Mo<sub>3</sub>W<sub>5</sub>Cr (space group Imm2, no. 44) | PET-OMat-S (machine-learned potential) | volume per atom: 15.6 Å^3/atom
Hf<sub>2</sub>ZrNbS<sub>8</sub> (space group Pm, no. 6) | rVV10 | volume per atom: 22.0 Å^3/atom
LaYZn4Ga4 (space group Cmmm) | PET-OMat-S (machine-learned potential) | volume per atom: 19.4 Å^3/atom
FePt<sub>2</sub>Ni (space group I-4m2, no. 119) | r²SCAN | volume per atom: 13.6 Å^3/atom
Y<sub>3</sub>NiZn<sub>2</sub>Al<sub>3</sub> (space group P-62m, no. 189) | SevenNet-0 (machine-learned potential) | volume per atom: 19.6 Å^3/atom
Li<sub>3</sub>NbO<sub>4</sub> (space group I4/mmm, no. 139) | r²SCAN | volume per atom: 8.9 Å^3/atom; vs measured: Li3NbO4 (C2/m): volume = 9.48 Å³/atom (300 K, diffraction)
Si<sub>8</sub>C<sub>6</sub>SnGe (space group Pm, no. 6) | GGA-PBEsol | volume per atom: 12.7 Å^3/atom
Ta<sub>3</sub>Mo<sub>2</sub>Fe (space group P4/mmm, no. 123) | GGA-PBEsol | volume per atom: 15.6 Å^3/atom
Nb<sub>5</sub>W<sub>2</sub> (space group I4/mmm, no. 139) | r²SCAN | volume per atom: 17.3 Å^3/atom
Cd<sub>2</sub>SnSiP<sub>4</sub> (space group Ama2, no. 40) | r²SCAN | volume per atom: 23.4 Å^3/atom
Cu2GeS3 (space group Cmc21) | GGA-PBEsol | volume per atom: 17.9 Å^3/atom
ordered Sn<sub>0.8</sub>Ge<sub>0.2</sub>Se (space group I4, no. 79) | r²SCAN | volume per atom: 26.8 Å^3/atom
LaIr<sub>2</sub>Al<sub>3</sub> (space group Cmcm, no. 63) | GGA-PBEsol | volume per atom: 18.1 Å^3/atom
In<sub>4</sub>B<sub>4</sub>P<sub>2</sub>Sb<sub>3</sub>As<sub>3</sub> (space group Fmm2, no. 42) | PET-OMAD-S (machine-learned potential) | volume per atom: 21.4 Å^3/atom
MgCd<sub>2</sub>ZnTe<sub>2</sub>S<sub>2</sub> (space group Cmm2, no. 35) | r²SCAN | volume per atom: 27.8 Å^3/atom
AgSbSe (space group Pnma) | PET-OMAD-S+D3(BJ) (machine-learned potential) | volume per atom: 27.2 Å^3/atom
Cd2Hg2MgZn5Se10 (space group Pm) | PET-OMAD-S (machine-learned potential) | volume per atom: 25.1 Å^3/atom
Ir<sub>8</sub>AgPtCu<sub>2</sub> (space group Imm2, no. 44) | vdW-DF-cx | volume per atom: 14.2 Å^3/atom
IrCu<sub>6</sub> (space group P-1, no. 2) | r²SCAN | volume per atom: 12.0 Å^3/atom
Y<sub>3</sub>PtIn<sub>3</sub>Sn<sub>2</sub> (space group P-62m, no. 189) | r²SCAN | volume per atom: 24.4 Å^3/atom
YScIr (space group P-62m, no. 189) | MACE-MPA-0 (machine-learned potential) | volume per atom: 22.0 Å^3/atom
Zr4SnSe10 (space group C2/m) | HSE06+D3 | volume per atom: 26.2 Å^3/atom
Ga<sub>6</sub>P<sub>5</sub>As (space group P31m, no. 157) | HSE | volume per atom: 20.8 Å^3/atom
ZrFeSb (space group P6<sub>3</sub>mc, no. 186) | MACE-MPA-0 (machine-learned potential) | volume per atom: 18.4 Å^3/atom
In<sub>2</sub>Ga<sub>6</sub>AsPBi<sub>6</sub> (space group Imm2, no. 44) | GGA-PBEsol | volume per atom: 30.3 Å^3/atom
ordered Si<sub>0.5</sub>Sn<sub>0.5</sub> (space group P4<sub>3</sub>22, no. 95) | GGA-PBEsol | volume per atom: 26.7 Å^3/atom
SrInP (space group P4/nmm, no. 129) | PET-OMat-S (machine-learned potential) | volume per atom: 29.6 Å^3/atom
MgCoAs (space group Pnma, no. 62) | PET-OMat-S (machine-learned potential) | volume per atom: 14.8 Å^3/atom
Mg<sub>6</sub>Se<sub>4</sub>TeS (space group Cm, no. 8) | r²SCAN | volume per atom: 26.7 Å^3/atom
ScAgCuIn (space group F-43m) | GGA-PBEsol | volume per atom: 17.3 Å^3/atom
WMoSe2Te2 (space group Cm) | rVV10 | volume per atom: 24.2 Å^3/atom
TaCu<sub>2</sub>Al (space group P4/mmm, no. 123) | r2SCAN+SOC | volume per atom: 13.7 Å^3/atom